First-principles data

HSE06+D3 run on BClBrI (P21/m), at 2 GPa finished: length of lattice vector a = 6.281 Å, b lattice parameter = 6.582 Å, c = 6.277 Å, theoretical density = 3.682 g cm⁻³, average nearest-neighbor distance ⟨d_NN⟩ = 1.860 Å, minimum distance from B to its nearest neighbors = 1.724 Å
PET-OMat-S (machine-learned potential) run on La2CdCu (P4/mmm) finished: average volume per atom = 27 Å³/atom
RPA@r2SCAN run on NaInS2 (P-3m1) finished: formation energy = -1.2 eV/atom
DFT (r2SCAN) run on IrIn2 (C2/m) finished: length of lattice vector a = 9.597 Å, b lattice parameter = 3.829 Å, c = 7.392 Å, theoretical density = 11.54 g cm⁻³, average nearest-neighbor distance ⟨d_NN⟩ = 2.742 Å, lattice parameter β (conventional cell) = 116.7 °
optPBE-vdW run on Ag2HgGeS3Te (Cm), +3% biaxial strain in the (001) plane finished: average volume per atom = 27 Å³/atom
PET-MAD-S 1.6 (machine-learned potential) run on MgLa4Al (P4/mmm) (remark: doubtful: it relaxed to a cell whose proportions differ from the given one's by over 8%) finished: bulk modulus K = 33 GPa
rVV10 run on ZrWS2Te2 (P3m1) (remark: without LO-TO splitting) finished: highest Γ-point phonon frequency = 351 1/cm
PBEsol+DMFT run on Ca2Rh3Sb (R-3m) finished: calculated energy band gap = 0.0 eV
PET-OMat-S (machine-learned potential) run on CdCN2 (R-3m), +1.5% shear strain between [0001] and [11-20] (remark: without LO-TO splitting) finished: highest Γ-point phonon frequency = 2028 1/cm
DFT-LDA run on ZrPdSn (P63/mmc) finished: DOS within ~0.2 eV of E_F = 0.644 states/eV per atom, total energy with respect to the F-43m structure = 112.4 meV atom⁻¹
mBJ run on InAl3Sb4 (P-43m), at 1 GPa finished: calculated energy band gap = 1.4 eV
SevenNet-0 (machine-learned potential) run on MnFePt4Ni4 (P2/m) (remark: not the ground state) finished: ω_max(Γ) of the simulation cell = 320.5 1/cm, alloy formation enthalpy from the R-3m parent compounds FePt2Ni2 and MnPt2Ni2 = 6.019 meV atom⁻¹
DFT (PBEsol) run on La3Au3SbAs2H3 (R3) finished: G_H = 46.49 GPa, E_VRH = 118.1 GPa, ω_max(Γ) of the simulation cell = 1259 1/cm, alloy formation enthalpy from the P3m1 parent compounds LaAuAsH and LaAuSbH = 3.578 meV atom⁻¹, Poisson's ratio ν_H in the Hill approximation = 0.270, longitudinal wave velocity of the polycrystalline aggregate = 3.950 km/s
WC run on HgBr3 (C2) (remark: doubtful: it includes the strain energy of another functional's geometry) finished: formation energy = -0.5 eV/atom
WC run on InSn2Te3 (P-3m1) finished: calculated energy band gap = 0.0 eV
DFT (PBEsol) run on rutile GeO2 (remark: without LO-TO splitting) finished: highest Γ-point phonon frequency = 817 1/cm; vs experimental value: highest zone-centre phonon = 873 cm⁻¹ (rutile-type, 300 K, micro-Raman spectroscopy)